Calculated properties

| Crystal | Symmetry | System | Method | Bulk modulus B_0 [GPa] | observed |
|---|---|---|---|---|---|
| rhombohedral elemental bismuth | - | - | DFT-PBE | 30 | bulk modulus = 31 GPa (polycrystal) |
| SnGe | P3m1 | - | PET-OMAD-S (machine-learned potential) | 49 | - |
| IrAgO3 | Fd-3m | - | MACE-MPA-0 (machine-learned potential) | 115 | - |
| wurtzite gallium(III) arsenide | - | - | PET-OMAD-S (machine-learned potential) | 65 | GaAs (cubic, F-43m): bulk modulus = 75 GPa |
| NbZr3O8 | R-3m | - | SevenNet-0 (machine-learned potential) | 218 | - |
| OsRu3B8 | Amm2 | - | SevenNet-l3i5 (machine-learned potential) | 258 | - |
| InGaB2N4 | Pm | - | MACE-MPA-0 (machine-learned potential) | 138 | - |
| rock-salt BaSe | Fm-3m | - | DFT (LDA) | 45 | bulk modulus = 36 GPa (NaCl type, mean cation polyhedral modulus, equals crystal's by symmetry) |
| Al3P2As | P3m1 | - | MACE-MPA-0 (machine-learned potential) | 93 | - |
| HfCo2Cu | P3m1 | - | MACE-MPA-0 (machine-learned potential) | 114 | - |
| Ga2SeS | P-6m2 | - | SevenNet-0+D3(BJ) (machine-learned potential) | 27 | - |
| Li2NiIn | F-43m | - | MACE-MPA-0 (machine-learned potential) | 55 | - |
| 1T-tantalum(IV) selenide | - | - | rVV10 | 43 | TaSe2 (phase not stated): bulk modulus = 44 GPa |
| CsKSe | F-43m | - | DFT (LDA) | 18 | - |
| simple cubic arsenic | - | - | PET-MAD-S 1.6 (machine-learned potential) | 73 | As (R-3m): bulk modulus = 63.1 GPa (298 K) |
| TaWMo2 | P2/m | - | EAM (force field) | 261 | - |
| Ca4SbBiO | I4mm | - | MACE-MPA-0 (machine-learned potential) | 44 | - |
| rock salt hafnium mononitride | Fm-3m | - | DFT-PBE | 270 | bulk modulus = 260 GPa |
| Cu3Au-type TiPt3 | - | at the lattice parameters of VPt3 | DFT-r2SCAN | 281 | - |
| Ti | Fm-3m | - | TPSS | 113 | Ti (P63/mmc): bulk modulus = 110 GPa (polycrystal, 99.0% Ti, annealed bar) |
| B1 indium(III) nitride | - | at the lattice parameters of ScN | MACE-MPA-0 (machine-learned potential) | 321 | unstrained InN (rocksalt, Fm-3m): bulk modulus = 170 GPa |
| ZnO | P42/mnm | - | PBE+D3(BJ) | 126 | ZnO (zincite, P63mc): bulk modulus = 143.5 GPa (single crystal, 298 K, adiabatic) |
| zinc telluride | P6422 | - | DFT-PBEsol | 55 | ZnTe (zincblende, F-43m): bulk modulus = 51 GPa |
| Ta3Hf3C2N | P3 | - | SevenNet-l3i5 (machine-learned potential) | 195 | - |